Calculated properties

Crystal; Symmetry; System; Functional; Remark; Result; expt.
NiCuAl2; P4/mmm; neutral Cu-on-Ni antisite, 32-atom cell, from the pure elements; MACE-MPA-0 (machine-learned potential); -; E_form 1.01 eV; -
In6AlGaP2Sb6; Imm2; -; r2SCAN; doubtful: the gap is so narrow that the bands may be crossed or inverted; computed Eg 0.07 eV; -
Zn12SeSTe10; P1; -; PBE; doubtful: it includes the strain energy of another functional's geometry; mixing enthalpy with respect to C2 Zn6SeTe5 and C2 Zn6STe5 0.321 meV atom⁻¹; -
B20 CoSi; P213; (001) surface plane, 6.6 Å film; PBE; doubtful: it includes the strain energy of another functional's geometry; surface energy per unit area 1.86 J m⁻²; -
Ge2SSe; Pmc21; -; PET-OMAD-S (machine-learned potential); doubtful: it includes the strain energy of another functional's geometry; formation energy per atom -0.26 eV atom⁻¹; -
GeSi3; R3m; (11-20) surface, 5.8 Å film, hydrogen-capped; PBEsol; -; "slab thickness between the outermost non-H nuclei 3.896 angstrom; shortest distance between non-H atoms 2.343 angstrom"; -
ullmannite (NiSbS); -; Cu_Ni, 1 in 8; r2SCAN; -; electronic density of states near the Fermi level (within about 0.4 eV) 0.385 states/eV per atom; -
beta-GaSe; P63/mmc; isolated sheet, 3 layers; LDA; -; computed Eg 1.07 eV; GaSe (P63/mmc): band gap 2.3 eV (film, 3 layers, 77 K, scanning tunnelling spectroscopy)
NiGa2Se4; I-42m; -; PBE; -; net spin moment 0.27 μB per atom; -
In5GaTe6; -; sheet; r2SCAN; -; electron affinity (EA) 3.84 eV; -
wurtzite MgTe; -; (10-10) surface plane, 15.8 Å film; PBE+D3; doubtful: it includes the strain energy of another functional's geometry; surface energy per unit area 0.42 J m⁻²; -
ZrTiSi4; Amm2; As_Si (site 4 of 4), 1 in 20; LDA; doubtful: it includes the strain energy of another functional's geometry; substitutional energy 0.35 eV; -
GeSi3C3Sn; R3m; neutral H interstitial, 32-atom cell, from the pure elements; PBEsol; -; E_form 0.37 eV; -
LiNbO3-type GaFeO3; R3c; -; r2SCAN+rVV10; not the ground state; largest local spin magnetic moment μ_spin 4.141 μB; GaFeO3 (Pc2_1n, Pna21): ordered moment 4.5 μB (for Fe, Fe2 site)
hexagonal MnNiGe; -; (11-20) surface plane, 8.2 Å film; SevenNet-0 (machine-learned potential); -; surface energy per unit area 1.21 J m⁻²; -
Ru2NiCu; R-3m; -; PET-OMat-S (machine-learned potential); without LO-TO splitting; highest phonon wavenumber at q = 0 (without LO–TO splitting) 255 1/cm; -
InGaSe2; R3m; isolated sheet, 4 layers; SevenNet-0+D3(BJ) (machine-learned potential); -; cleaving energy 0.30 J m⁻²; -
Hf2SSe3; C2/m; isolated sheet, 3 layers; PBE+D3(BJ); -; "mean nearest-neighbour distance 2.613 angstrom; thickness between the outermost atoms 15.33 angstrom; average interlayer distance d 6.052 angstrom"; -
B2NP; R3m; C_P, 1 in 7; r2SCAN; -; substitutional energy -0.78 eV; -
ThCoSi3; I4mm; (100) surface, 12.4 Å film; optB86b-vdW; doubtful: it includes the strain energy of another functional's geometry; surface energy per unit area 1.62 J m⁻²; -
orthorhombic LaTaO4; -; (010) surface plane, 7.5 Å film; PBE; -; surface energy per unit area 0.64 J m⁻²; -
W2MoTe4Se2; -; sheet; PBEsol; -; E_vac − E_VBM 4.88 eV; -
monoclinic InGaO3; C2/m; (100) surface, 6.3 Å film; PBEsol; -; E_vac − E_VBM 6.83 eV; -
SrCu2Sb2; P4/nmm; (110) surface, 4.5 Å film; r2SCAN+SOC; -; electronic density of states near the Fermi level (within about 0.2 eV) 0.379 states/eV per atom; -
antifluorite Li2Se; Fm-3m; neutral Se vacancy, 48-atom cell; PBE; -; "average outward displacement of the defect's nearest neighbors -0.024 angstrom; maximum host-atom displacement 0.024 angstrom"; -
Tl4SeS3; Fmm2; -; r2SCAN; -; electron effective mass m* 0.29 m_e; -
Sc6FeSb2; P-62m; -; SCAN; -; electronic density of states near the Fermi level (within about 0.4 eV) 0.892 states/eV per atom; -
Na4CuPdF8; P-1; -; r2SCAN; -; formation energy per atom -2.40 eV atom⁻¹; -
GeBiSbSe4; R3m; neutral V_Sb, 28-atom cell, from the pure elements; PET-OMAD-S (machine-learned potential); doubtful: it includes the strain energy of another functional's geometry; E_form 1.36 eV; -
Bi2SbSe3; P-3m1; Pb substituting for Sb, 1 in 4; MS2; doubtful: it includes the strain energy of another functional's geometry; substitutional energy -0.80 eV; -
HfZrSe3Te; P3m1; Sb substituting for Te, 1 in 4; r2SCAN; doubtful: it includes the strain energy of another functional's geometry; substitutional energy 1.61 eV; -
MoSi2C3; Imm2; (010) surface, 9.6 Å film; PBE; -; electronic density of states near the Fermi level (within about 0.2 eV) 0.350 states/eV per atom; -